First-principles data

formula & symmetry & system & method & remark & result & experimental value \\
\hline
Co6 Ge3 Mg1 Si3 & P-6m2 & pressurized to 6 GPa & optB88-vdW & - & density of states within about 0.4 eV of the Fermi level 0.491 states/eV per atom & - \\
Ca2 Ge1 In1 & Fmmm & lattice fixed to that of Ca2CdGe & PBE+D3 & - & density of states within about 0.4 eV of the Fermi level 0.450 states/eV per atom & - \\
Bi1 Ca3 O7 V1 & I4mm & - & MACE-MPA-0 (machine-learned potential) & - & volume 14.3 Å³/atom & - \\
ordered Ba0.5Sr0.5O & R-3m & -1.2% equibiaxial strain in (11-20) & BLYP & - & calculated smallest direct gap 2.658 eV & - \\
PdMoTe4 & P-3m1 & - & rev-vdW-DF2 & - & energy of formation -0.11 eV/atom & - \\
Al1 Ga1 O3 & R-3 & +2.4% [0001] uniaxial strain & HSE06@PBE & - & calculated band gap 5.31 eV & Al1 Ga1 O3 (alloy, R-3c): band gap = 6.45 eV (film, XPS energy-loss onset) \\
ordered Ta0.5Nb0.5C & Fd-3m & - & r2SCAN meta-GGA & doubtful: it includes the strain energy of another functional's geometry & energy relative to the P4/mmm order -2.601 meV/atom & - \\
Co1 Ti1 & Pm-3m & lattice fixed to that of CoAl & DFT (PBEsol) & doubtful & net moment 0.15 μB/atom & - \\
Mo1 Nb1 S2 Se2 & P-6m2 & +1.5% equibiaxial strain in (0001) & DFT-LDA & - & density of states within about 0.2 eV of the Fermi level 0.489 states/eV per atom & - \\
fluorite-type PbF2 & - & - & DFT (PBE) & - & volume 18.0 Å³/atom & volume = 17.46 Å³/atom (diffraction) \\
2H-AlP & - & - & PET-OMat-S+D3(BJ) (machine-learned potential) & - & volume 20.3 Å³/atom & - \\
gray antimony (Sb) & - & - & PET-OMat-S (machine-learned potential) & - & highest zone-centre vibration of the computed cell 149.0 cm⁻¹ & - \\